Computed values

r²SCAN+D3(BJ) run on 1T-VTe₂ (P3̄m1, No. 164) finished: lattice parameter along the a axis = 3.699 Å, c = 6.484 Å, crystallographic density D_x = 6.618 g/cc, mean nearest-neighbour distance = 2.708 Å, average distance from Te to its 3 nearest neighbors = 2.708 Å; vs experiment: a = 3.689, c = 6.405 Å (CdI2 type)
HSE06 run on AgGaTe2 (I-42d) finished: lattice parameter along the a axis = 6.380 Å, c = 12.14 Å, crystallographic density D_x = 5.817 g/cc, mean nearest-neighbour distance = 2.682 Å, shortest Ag nearest-neighbour distance = 2.799 Å, d_max from Ag to its first coordination shell = 2.799 Å; vs experiment: a = 6.32, c = 11.983 Å (chalcopyrite, 301 K, X-ray powder diffraction), density 6.05 g/cm³ (chalcopyrite, X-ray)
r²SCAN run on α-TiAu, uniaxially strained by +2.4% along [001] finished: lattice parameter along the a axis = 3.296 Å, c = 6.233 Å, crystallographic density D_x = 12.01 g/cc, mean nearest-neighbour distance = 2.719 Å, shortest Ti nearest-neighbour distance = 2.719 Å, d_max from Ti to its first coordination shell = 3.296 Å; vs experiment: unstrained TiAu (P4/nmm): a = 3.335, c = 6.028 Å
r²SCAN run on MnNi₃Ga₂ (P3̄m1, No. 164), +0.75% equibiaxial strain in (0001) finished: lattice parameter along the a axis = 4.099 Å, c = 5.007 Å, crystallographic density D_x = 8.443 g/cc, mean nearest-neighbour distance = 2.461 Å, shortest Ni nearest-neighbour distance = 2.440 Å, d_max from Ni to its first coordination shell = 3.051 Å
r²SCAN run on YRu₂P₂ (I4/mmm, No. 139) finished: lattice parameter along the a axis = 4.032 Å, c = 9.567 Å, crystallographic density D_x = 7.537 g/cc, mean nearest-neighbour distance = 2.490 Å, shortest P nearest-neighbour distance = 2.339 Å, d_max from P to its first coordination shell = 2.413 Å
r²SCAN+rVV10 run on r-BN, uniaxially strained by -1.5% along [112̄0] finished: lattice parameter along the a axis = 2.499 Å, c = 9.676 Å, crystallographic density D_x = 2.385 g/cc, mean nearest-neighbour distance = 1.432 Å, shortest B nearest-neighbour distance = 1.432 Å, d_max from B to its first coordination shell = 1.444 Å; vs experiment: unstrained BN (r-BN, R3m): a = 2.504, c = 10 Å (298 K, X-ray structural analysis); unstrained BN (rhombohedral, R3m): density 2.25 g/cm³
r²SCAN run on HfGeO₄ (I4₁/a, No. 88) finished: lattice parameter along the a axis = 4.854 Å, c = 10.52 Å, crystallographic density D_x = 8.443 g/cc, mean nearest-neighbour distance = 1.831 Å, average distance from Hf to its 8 nearest neighbors = 2.194 Å; vs experiment: a = 4.85, c = 10.5 Å (scheelite)
HSE06 run on AuAlTe2 (I-42d) finished: lattice parameter along the a axis = 6.262 Å, c = 12.23 Å, crystallographic density D_x = 6.634 g/cc, mean nearest-neighbour distance = 2.665 Å
r²SCAN run on NbCuNi₆ (Cmmm, No. 65) finished: lattice parameter along the a axis = 5.099 Å, unit-cell parameter b = 7.003 Å, c = 5.103 Å, crystallographic density D_x = 9.269 g/cc, mean nearest-neighbour distance = 2.490 Å, shortest Cu nearest-neighbour distance = 2.492 Å
r²SCAN run on FeSi₂ (P4/mmm, No. 123), uniaxially strained by +1% along [001] finished: lattice parameter along the a axis = 2.674 Å, c = 5.159 Å, crystallographic density D_x = 5.044 g/cc, mean nearest-neighbour distance = 2.353 Å, shortest Fe nearest-neighbour distance = 2.353 Å, d_max from Fe to its first coordination shell = 2.353 Å; vs experiment: unstrained FeSi2 (ferdisilicite (tetragonal), P4/mmm): density 4.99 g/cm³; unstrained FeSi2 (α, P4/mmm): a = 2.69, c = 5.09 Å
r²SCAN run on Ge finished: lattice parameter along the a axis = 5.675 Å, crystallographic density D_x = 5.280 g/cc, mean nearest-neighbour distance = 2.457 Å, shortest Ge nearest-neighbour distance = 2.457 Å, d_max from Ge to its first coordination shell = 2.457 Å; vs experiment: a = 5.65 Å (diamond, 290 K), density 5.323 g/cm³ (cubic, 298 K)
r²SCAN run on MgNbPt₂ (P4/mmm, No. 123) finished: lattice parameter along the a axis = 2.878 Å, c = 7.636 Å, crystallographic density D_x = 13.32 g/cc, mean nearest-neighbour distance = 2.777 Å